DFT results

When ordered GaSb$_{0.75}$P$_{0.25}$ (P$\bar{4}$3m) (-4.5% uniaxial strain along [111]) is calculated with HISS (remark: doubtful), the computed lowest direct band-gap energy E$_{dir}$ is 0.934 eV.
When PbGeO$_{4}$ (P$\bar{4}$2$_{1}$m) (on the lattice of SnGeO4) is calculated with HLE17, the computed lowest direct band-gap energy E$_{dir}$ is 0.523 eV.
When SrBaNI (P$\bar{3}$m1) is calculated with RS-DDH, the computed lowest direct band-gap energy E$_{dir}$ is 2.272 eV.
We ran LDA on BeCdZnS3 (Cm) and found that its computed lowest direct band-gap energy E$_{dir}$ is 1.950 eV.
We ran HSE06 on α-germanium selenide (-1% biaxial strain in the (001) plane) and found that its computed lowest direct band-gap energy E$_{dir}$ is 1.419 eV. Measurements on unstrained GeSe (Pnma) find a smallest direct gap of 1.15 eV (single crystal, room-temperature absorption).
When Cd$_{2}$SiSeS$_{3}$ (P1) is calculated with r2SCAN, the computed lowest direct band-gap energy E$_{dir}$ is 2.464 eV.
When Hf$_{4}$TiS$_{6}$Se$_{4}$ (P3m1) is calculated with GLLB-SC, the computed lowest direct band-gap energy E$_{dir}$ is 0.882 eV.
We ran PBEsol0 on LiNaMoSe4 (I-4) and found that its computed lowest direct band-gap energy E$_{dir}$ is 2.676 eV.